DFT results

Cu$_7$In (Fm$\bar{3}$m) by PET-MAD-S 1.6 (machine-learned potential) -> atomic volume 12.7 Å^3/atom
RbPN$_2$ (Fd$\bar{3}$m) by MACE-MPA-0 (machine-learned potential) -> atomic volume 13.6 Å^3/atom
LaGaSe$_2$ (P2$_1$), biaxially strained by +1% in the (001) plane by LDA -> atomic volume 23.7 Å^3/atom
strontium selenide (P6$_3$/mmc) by LDA -> atomic volume 29.3 Å^3/atom [experiment: SrSe (Fm-3m): volume = 30.23 Å³/atom (diffraction)]
MoNi$_2$Al$_3$ (P4/mmm) by r2SCAN -> atomic volume 12.9 Å^3/atom
ScBiSb$_2$Te$_6$ (R3m) by rVV10 -> atomic volume 33.8 Å^3/atom
Ga$_3$AlNSbAs$_2$ (Pm) by r²SCAN+D4 -> atomic volume 20.3 Å^3/atom
TiVB$_4$ (P6/mmm), periodic 1/1 multilayer by PET-OMAD-S (machine-learned potential) -> atomic volume 8.0 Å^3/atom
Ta$_3$MoN$_4$ (P$\bar{6}$m2) by HSE06 -> atomic volume 10.5 Å^3/atom
LiYRhAs (F$\bar{4}$3m) by PBEsol -> atomic volume 16.0 Å^3/atom
BaIrPdO$_6$ (P312), biaxially strained by -2.4% in the (0001) plane by MS1 -> atomic volume 15.0 Å^3/atom
CaCo2Si2 (I4/mmm) by HSE06 -> atomic volume 14.6 Å^3/atom